First-principles data

crystal & space group & case & expt. & theory & remark & result \\
\hline
rhombohedral NiAgAl$_{2}$(11-20) slab & R-3m, no. 166 & t$_{film}$ = 4.2 Å & - & WC & - & electronic density of states near the Fermi level (within about 0.2 eV) 0.713 states/eV per atom \\
orthorhombic CoCuAl$_{2}$ & Pmc2$_{1}$, no. 26 & - & - & PBE & - & electronic density of states near the Fermi level (within about 0.2 eV) 0.436 states/eV per atom \\
ferroelectric LiNbO$_{3}$(11-20) slab & R3c, no. 161 & t$_{film}$ = 10.3 Å & LiNbO3 (R3c): electron affinity 1.5 eV & HSE06@PBE & - & E$_{vac}$ − E$_{CBM}$ 3.09 eV \\
monoclinic In$_{2}$Si$_{2}$O$_{7}$(110) slab & C2/m, no. 12 & t$_{film}$ = 15.7 Å & - & PBE & - & E$_{vac}$ − E$_{CBM}$ 5.10 eV \\
monoclinic Nb$_{2}$W$_{2}$Mo & C2/m, no. 12 & - & - & PET-MAD-S 1.6 (machine-learned potential) & - & atomic volume 16.7 Å³ per atom \\
monoclinic In$_{3}$GaPSbAs$_{2}$ & Pm, no. 6 & - & - & PBEsol & - & atomic volume 27.5 Å³ per atom \\
brucite (MgH$_{2}$O$_{2}$) & - & - & formation enthalpy -924.2 kJ/mol (298 K, crystalline) & LDA & doubtful: it includes the strain energy of another functional's geometry & formation energy per atom -2.01 eV atom⁻¹ \\
vacancy-ordered double perovskite Cs2TeCl6 & Fm-3m & - & volume 31.69 Å³/atom (diffraction) & PBEsol & - & atomic volume 31.6 Å³ per atom \\
alpha-Ta$_{2}$C & P-3m1, no. 164 & - & volume 13.77 Å³/atom (293 K, diffraction) & PBEsol & - & atomic volume 13.6 Å³ per atom \\
rhombohedral HfNiSi$_{4}$(11-20) slab & R-3m, no. 166 & t$_{film}$ = 7.3 Å & - & optB88-vdW & - & computed band gap 0.00 eV \\
monoclinic BiSbTe$_{3}$ & P2/m, no. 10 & free-standing 2D crystal, layer number N = 1 & - & PBE+D3 & - & E$_{vac}$ − E$_{CBM}$ 3.68 eV \\
chalcopyrite CdGeAs2 & I-42d & (110) surface, 4.2 Å film & - & PBEsol & - & valence band maximum below the vacuum level 5.36 eV \\
tetragonal ZrOS(100) slab & P4/nmm, no. 129 & t$_{film}$ = 9.0 Å & - & rSCAN & - & computed band gap 1.92 eV \\
PdNiGe2 & Pmn21 & (100) surface, 5.3 Å film & - & PBE & - & electronic density of states near the Fermi level (within about 0.2 eV) 0.445 states/eV per atom \\
CoPd2Ni & Pmmm & (110) surface, 6.4 Å film & - & LDA & doubtful: the cells may differ in a second way, such as a distortion that only some of them made, so their differences needn't come from the stated change & maximum atom-resolved spin moment 1.918 Bohr magnetons \\
Li9Al4 & P-1 & (110) surface, 13.0 Å film & - & PBEsol & doubtful: it includes the strain energy of another functional's geometry & E$_{surf}$ 1.02 J/m^2 \\